First-principles data

At the PET-MAD-S 1.6 (machine-learned potential) level, B5N2As3 [No. 44] shows a volume per atom of 10.2 A^3/atom.
At the PBE+U level, Eu4Au9Cd13 [No. 187] shows a volume per atom of 24.4 A^3/atom.
At the r2SCAN meta-GGA level, ordered In0.75Sc0.25N [No. 160] shows a volume per atom of 15.3 A^3/atom.
According to DFT (PBEsol), GeSi2C2Sn [Cm] has a volume per atom of 15.1 A^3/atom.
According to DFT (PBE), Pb2PtMoH12 [No. 12] has a volume per atom of 11.9 A^3/atom.
According to DFT (PBEsol), cubic PbTiO3 has a volume per atom of 12.0 A^3/atom. In the lab, PbTiO3 (P4mm) shows a volume of 12.68 Å³/atom (298 K, diffraction).
According to PET-OMat-S+D3(BJ) (machine-learned potential), C [Fd-3m] (+0.75% biaxial strain in the (111) plane) has a volume per atom of 5.7 A^3/atom. Experiment gives unstrained C (Fd-3m) a volume of 5.67 Å³/atom (diffraction).
According to r2SCAN meta-GGA, LaSnPt2 [P4/mmm] has a volume per atom of 21.5 A^3/atom.
At the revPBE+D3(BJ) level, Al2GaNP2 [No. 156] shows a volume per atom of 16.8 A^3/atom.
At the DFT (PBEsol) level, PbGeSiN4 [No. 24] shows a volume per atom of 12.3 A^3/atom.
At the r2SCAN meta-GGA level, sulvanite-type Cu3VSe4 shows a volume per atom of 21.8 A^3/atom.
According to CHGNet 0.3.0 (machine-learned potential), ordered W0.5Mo0.5 [No. 65] (+1.5% (010) biaxial strain) has a volume per atom of 16.2 A^3/atom.